{"formula": "BaAgSi2P3", "sg": "P21/m", "xc": "DFT (PBEsol)", "energy of formation [eV/atom]": -0.47}
{"formula": "BaBi2O6", "sg": "P-31m", "measured": "optical gap = 1.93 eV (diffuse reflectance)", "xc": "evGW@r2SCAN", "calculated band gap [eV]": 3.80}
{"formula": "PtNiGe2Si2", "sg": "R-3m", "case": "+2.4% uniaxial strain along [0001]", "xc": "HISS", "volume [Å³/atom]": 15.4}
{"formula": "Ti4SnC2Se", "sg": "P-6m2", "xc": "DFT (PBEsol)", "remark": "doubtful", "resistivity from phonons at 300 K (along c) [μΩ cm]": 57.65}
{"formula": "TiW", "sg": "P4/nmm", "xc": "optB88-vdW", "density of states within about 0.2 eV of the Fermi level [states/eV per atom]": 1.505, "mean Fermi velocity [10⁵ m/s]": 3.206}
{"formula": "Al6PAs5", "sg": "P3m1", "xc": "PET-MAD-S 1.6+D3(BJ) (machine-learned potential)", "lowest optical phonon at the zone centre (negative if imaginary) [cm⁻¹]": 46.24, "mean lattice thermal conductivity at 300 K [W/(m K)]": 61.31, "lattice thermal conductivity across the c axis at 300 K [W/(m K)]": 71.09, "lattice thermal conductivity along the c axis at 300 K [W/(m K)]": 41.76, "mean lattice thermal conductivity at 300 K with a single isotope of each element [W/(m K)]": 61.31}
{"formula": "YZn4Ag", "sg": "F-43m", "xc": "DFT (PBEsol)", "remark": "without LO-TO splitting", "top optical phonon [cm-1]": 253}
{"formula": "ordered Mg0.6Zn0.4", "sg": "P-3m1", "xc": "HSEsol+SOC", "calculated band gap [eV]": 0.00}
{"formula": "RbNa2Sc3Te6", "sg": "Cm", "xc": "r2SCAN meta-GGA", "hole mass (harmonic mean over directions) [m_e]": 0.335}
{"formula": "Li3SbSe2S2", "sg": "Fmm2", "xc": "DFT (PBEsol)", "volume [Å³/atom]": 22.9}
{"formula": "Cu2HgBr2I2", "sg": "P1", "xc": "PET-OMat-S (machine-learned potential)", "lowest optical phonon at the zone centre (negative if imaginary) [cm⁻¹]": 32.66}
{"formula": "CaSi2O5", "sg": "C2/c", "case": "at the lattice parameters of CaGe2O5", "xc": "DFT (PBEsol)", "calculated smallest direct gap [eV]": 3.874}
{"formula": "LiTaRuPb", "sg": "F-43m", "xc": "SCAN", "mean electron mass [m_e]": 0.48}
{"formula": "Pd2B", "sg": "Pnnm", "case": "uniaxially strained by +1% along [001]", "xc": "DFT (PBEsol)", "density of states within about 0.2 eV of the Fermi level [states/eV per atom]": 0.271, "energy relative to the unstrained cell [meV/atom]": 0.606, "uniaxial stress, positive in tension [GPa]": 1.553}
{"formula": "TaPt2", "sg": "Cmcm", "xc": "r2SCAN+rVV10", "density of states within about 0.2 eV of the Fermi level [states/eV per atom]": 0.356}
{"formula": "Zr2AgZn", "sg": "Pmm2", "xc": "DFT-LDA", "energy of formation [eV/atom]": -0.18}
{"formula": "LaInO3", "sg": "P63/mmc", "case": "-3% uniaxial strain along [11-20]", "measured": "unstrained LaInO3 (orthorhombic perovskite, Pnma): static permittivity = 23.7 (single crystal)", "xc": "DFT (PBEsol)", "static permittivity": 23.5}
{"formula": "W2CuAl", "sg": "Pmmm", "xc": "PET-OMAD-S (machine-learned potential)", "volume [Å³/atom]": 14.4}
{"formula": "Ti3Se2", "sg": "I4/mmm", "xc": "LAK", "density of states within about 0.2 eV of the Fermi level [states/eV per atom]": 0.402}
{"formula": "aluminum oxide (Al2O3)", "sg": "Cmc21", "measured": "Al2O3 (R-3c): volume = 8.49 Å³/atom (diffraction)", "xc": "DFT (PBEsol)", "volume [Å³/atom]": 13.3}
{"formula": "Zr4N3", "sg": "R-3m", "xc": "r2SCAN meta-GGA", "volume [Å³/atom]": 13.9}
{"formula": "Hf2ZnGa", "sg": "Fm-3m", "xc": "r2SCAN+SOC", "remark": "doubtful: it includes the strain energy of another functional's geometry", "energy of formation [eV/atom]": -0.28}
{"formula": "LaScO3", "sg": "P-6m2", "measured": "LaScO3 (Pnma): volume = 13.31 Å³/atom (diffraction)", "xc": "PET-MAD-S 1.6 (machine-learned potential)", "volume [Å³/atom]": 18.6}
{"formula": "GeGaSbSe", "sg": "P3m1", "xc": "DFT-LDA", "shear modulus (Hill average) [GPa]": 21.04, "Young's modulus (Hill average) [GPa]": 52.33, "elastic constant C11 [GPa]": 98.73, "elastic constant C12 [GPa]": 23.85, "elastic constant C13 [GPa]": 24.58, "elastic constant C33 [GPa]": 26.95}